Simulation summary

| formula | symmetry | system | functional | remark | result | observed |
|---|---|---|---|---|---|---|
| Al2AsSb | P3m1 | neutral Sb vacancy, 36-atom cell, from the pure elements | PBEsol | doubtful | E_form 2.49 eV | - |
| B1 Li2 Pt3 | P4_332, cubic | (001) facet, 5.1 Å thick film | PET-OMAD-S (machine-learned potential) | - | surface energy 1.69 J/m² | - |
| Br3 Cs1 Zn1 | P6_3/mmc, hexagonal | - | PBEsol | - | relative permittivity εr (electronic contribution, averaged over directions) 3.650; static refractive index n(0) averaged over directions 1.910; extraordinary minus ordinary refractive index 0.068 | - |
| Ag1 Ir2 Mn9 N3 | P-3m1, trigonal | - | PBE | doubtful | near-Fermi-level density of states (DOS, window half-width ≈ 0.4 eV) 0.869 states/eV per atom | - |
| Mg1 Se1 Te2 Zn2 | Imm2, orthorhombic | (010) facet, 6.4 Å thick film | PBE | - | CBM depth below vacuum 3.70 eV | - |
| Cu2 Hg1 Se4 Si1 | C2, monoclinic | - | HSEsol | - | theoretical bandgap energy 1.00 eV | - |
| GeSi3 | P3m1 | (11-20) surface, 3.9 Å film, hydrogen-capped | HSE06@PBE | - | CBM depth below vacuum 2.34 eV | - |
| TaWN2 | Pmm2 | Sb substituting for W, 25% Sb | r²SCAN | - | lattice parameter along the a axis 2.954 Å; unit cell dimension b 2.943 Å; c-axis lattice parameter 5.080 Å; mean distance between the dopant and its 6 nearest neighbours 2.399 Å; ΔV/V (per-atom volumes) 4.958 % | - |
| TiGe3O8 | P2 | - | rigid-ion Morse (force field) | - | volume per atom 9.6 Å3/atom | - |
| Cd1 O2 Sn1 | Cm, monoclinic | - | LDA | doubtful: it includes the strain energy of another functional's geometry | formation energy from the elements -1.42 eV per atom | - |
| Al1 N3 Sc2 | I4/mmm, tetragonal | (001) facet, 19.6 Å thick film | r²SCAN | doubtful: it includes the strain energy of another functional's geometry | surface energy 1.08 J/m² | - |
| ZrSnSe4 | C2/m | sheet, 4 layers | LDA | - | work function φ 5.99 eV | - |
| Al1 B1 Ga1 In1 P4 | Pm, monoclinic | - | PBEsol0 | - | theoretical bandgap energy 1.98 eV | - |
| zinc-blende SnC | - | (110) facet, hydrogen-terminated film, 5.3 Å thick | HSE06@PBE | - | theoretical bandgap energy 3.06 eV | - |
| shandite-type Ni3In2S2 | - | Al replacing In (6-fold site), 1 in every 8 substituted | PBE | - | substitution energy E_sub -0.01 eV | - |
| rock-salt LiH | - | (110) facet, 5.7 Å thick film | LDA | doubtful: it includes the strain energy of another functional's geometry | surface energy 0.85 J/m² | - |
| chalcopyrite CdSiAs2 | - | Zn replacing Cd, 1 in every 8 substituted | PBEsol | - | substitution energy E_sub -0.14 eV | - |
| VCoSi | - | (110) film, about 12 Å thick (on the ordered crystal's own axes), with Ti for the outermost Si | PBE | - | net magnetic moment μ 0.08 μB per atom | - |
| Al5 In1 P6 | P3m1, trigonal | neutral vacancy on the P sublattice (site 5 of 6), 48-atom supercell, referenced to the pure elements | RPBE | doubtful: it includes the strain energy of another functional's geometry | E_form 3.84 eV | - |
| Ca1 O4 Ti2 | Cmcm, orthorhombic | - | PBE | - | volume per atom 10.9 Å3/atom | volume 10.87 Å³/atom (diffraction) |
| MgSn | - | (100) film, about 11 Å thick (on the ordered crystal's own axes), with Cd for the outermost Mg | PBEsol+D3(BJ) | - | work function φ 4.15 eV | - |
| WMoSTe3 | Pm | - | rev-vdW-DF2 | - | volume per atom 23.7 Å3/atom | - |
| AlB2-type ThAl2 | - | (11-20) facet, 8.8 Å thick film | BLYP | - | near-Fermi-level density of states (DOS, window half-width ≈ 0.2 eV) 0.920 states/eV per atom | - |
| TeO3 | Pnma | - | RPBE+D3 | - | theoretical bandgap energy 1.25 eV | TeO3 (R-3c): optical gap 3.1 eV (at an unstated temperature, by diffuse reflectance) |
| hcp Ag | - | (10-10) facet, 12.3 Å thick film | revPBE | - | work function φ 4.23 eV | Ag (Fm-3m): work function 4.64 eV |
| Nb2 W5 | C2/m, monoclinic | (001) facet, 10.5 Å thick film | PBE | doubtful: it includes the strain energy of another functional's geometry | surface energy 3.54 J/m² | - |
| ScAlO3 | R32 | Ga substituting for Al, 1 in 8 | PBE | - | substitution energy E_sub 2.87 eV | - |
| Ag1 I1 O3 | P6_3, hexagonal | W replacing I, x_W = 16.7% | r²SCAN | - | cell spin magnetic moment 0.991 Bohr magnetons; largest local magnetic moment (spin contribution) 0.070 Bohr magnetons | - |
| Ge2 Si2 Ti1 V1 | C2, monoclinic | (100) facet, 4.2 Å thick film | revPBE | - | work function φ 4.12 eV | - |
| TaNb3As4P4 | Cm | - | PBE | - | formation energy from the elements -0.61 eV per atom | - |
| Fe2CoNi | P4/mmm | (110) surface, 5.4 Å film | PBE | - | average distance from each atom to its closest neighbor 2.458 Å; slab thickness between the outermost nuclei 3.654 Å; separation of the closest pair of atoms 2.435 Å | - |
| S5 Se1 Zn6 | P3m1, trigonal | - | rev-vdW-DF2+U | - | theoretical max. energy gap near EF 1.615 eV; theoretical E_LUMO − E_HOMO 1.615 eV | - |